PBE0 run on Al3YB2N6 (P3m1, No. 156), 10 GPa finished: computed VBM–CBM gap = 3.40 eV
DFT (r2SCAN) run on Sr3BaSeTe3 (Amm2, No. 38), +2% biaxial strain parallel to (010) finished: computed VBM–CBM gap = 2.18 eV
DFT (PBEsol) run on AlCuV (P4/nmm, No. 129), -1% biaxial strain parallel to (100) finished: computed VBM–CBM gap = 0.00 eV
sX-LDA run on HgCuAgGeS4 (I-4, No. 82) finished: computed VBM–CBM gap = 1.13 eV
DFT (r2SCAN) run on C16H4I4N4 (P-1), at 1.5 GPa finished: computed VBM–CBM gap = 1.29 eV
evGW0@r2SCAN run on HgCdAgBSe4 (I-4, No. 82) finished: computed VBM–CBM gap = 0.77 eV
DFT (r2SCAN) run on GaAlFe2Cr4 (Pmmn, No. 59), ε_biax = -3% in the (010) plane, all other strains zero finished: computed VBM–CBM gap = 0.00 eV
DFT (PBEsol) run on Ca4SbS2Cl (I4/mmm, No. 139), constrained to the Ca4AsS2Cl lattice finished: computed VBM–CBM gap = 0.84 eV
PBEsol+DMFT run on Fe3Ir5 (P2/m) finished: computed VBM–CBM gap = 0.00 eV
DFT (PBEsol) run on Co3PdGeSi3 (R3, No. 146), 5 GPa finished: computed VBM–CBM gap = 0.00 eV
HSE06+D3 run on C10H6O6 (C2/c, No. 15), 3 GPa finished: computed VBM–CBM gap = 3.19 eV
HSE06+D3 run on C5H13O3P (P21/c) finished: computed VBM–CBM gap = 6.59 eV
hybrid DFT (HSE06) run on InAg2CuY4 (R-3m, No. 166) finished: computed VBM–CBM gap = 0.00 eV
hybrid DFT (HSE06) run on BeSe2 (Pa-3, No. 205), 2 GPa finished: computed VBM–CBM gap = 1.56 eV
HSE06+D3(BJ) run on Mo2W2S5Te3 (P3m1, No. 156) finished: computed VBM–CBM gap = 0.35 eV
PBEsol+SOC run on ErIrSi3 (I4mm), +1.6% uniaxial strain along [001] finished: computed VBM–CBM gap = 0.00 eV
OFR2 run on Sc4Te3S4 (C2/m, No. 12) finished: computed VBM–CBM gap = 1.10 eV
r2SCAN+D3(BJ) run on C8H14O6Te2 (P-1) finished: computed VBM–CBM gap = 3.85 eV
TM run on brookite TiO2 (Pbca), -0.75% uniaxial strain along [100] finished: computed VBM–CBM gap = 2.42 eV; vs experimental value: unstrained TiO2 (brookite, Pbca): band gap = 3.1 eV
HISS+SOC run on TiZr4YGe4 (P4/m, No. 83) finished: computed VBM–CBM gap = 0.00 eV
DFT-LDA run on orthorhombic benzene (C6H6), ε_biax = +2.25% in the (010) plane, all other strains zero finished: computed VBM–CBM gap = 4.33 eV; vs experimental value: unstrained C6H6 (Pbca): band gap = 7.6 eV (lower end of the quoted range of measured gaps)
DFT (PBEsol) run on Sr2Bi2O2Se3 (C2/m), +1.5% biaxial strain in the (001) plane finished: computed VBM–CBM gap = 1.07 eV
WC run on ordered Sn0.5Ge0.5Se2 (P-42c, No. 112) finished: computed VBM–CBM gap = 0.27 eV
hybrid DFT (HSE06) run on NpCl3 (P6_3/m, No. 176), [0001] axis strained uniaxially by +1.5% finished: computed VBM–CBM gap = 3.15 eV
hybrid DFT (HSE06) run on AuTi3 (P4/mmm, No. 123) finished: computed VBM–CBM gap = 0.00 eV; vs experimental value: AuTi3 (A15, Pm-3n): band gap = 0 eV (a metal, no gap)
r2SCAN+SOC run on AlPd2Ge (P2_1/c, No. 14) finished: computed VBM–CBM gap = 0.00 eV
DFT-LDA run on Fe4Mo3NbTi4 (P2/m, No. 10), 8 GPa finished: computed VBM–CBM gap = 0.00 eV
GW (G0W0 from HSE06) run on GaPO4 (P6_222, No. 180) finished: computed VBM–CBM gap = 8.45 eV; vs experimental value: GaPO4 (P3121): band gap = 7.1 eV
hybrid DFT (HSE06) run on WMoSeTe3 (P-6m2) finished: computed VBM–CBM gap = 0.68 eV
DFT (PBEsol) run on GaNa2I3 (C2/m, No. 12), ordered Immm structure finished: computed VBM–CBM gap = 2.35 eV
hybrid DFT (HSE06) run on FeBi2TiO6 (R3, No. 146) (remark: doubtful) finished: computed VBM–CBM gap = 2.39 eV
DFT (PBEsol) run on LaNiCuSi2 (P4/nmm) finished: computed VBM–CBM gap = 0.00 eV